crystal, symmetry, method, result, measured
Na2In2GeS6, Cc, r2SCAN+D3, E_form -0.93 eV/atom, -
marcasite-type RuSb2, -, OFR2, average volume per atom 21.1 Å^3/atom, volume 21.05 Å³/atom (diffraction)
Ag5SbS4, Cmc21, r2SCAN+D4, average volume per atom 20.7 Å^3/atom, volume 21.06 Å³/atom (diffraction)
gamma-CuTi-type AgTi, -, DFT (r2SCAN), E_form -0.06 eV/atom, "formation enthalpy -3.199 kJ/mol (powder, direct synthesis calorimetry)"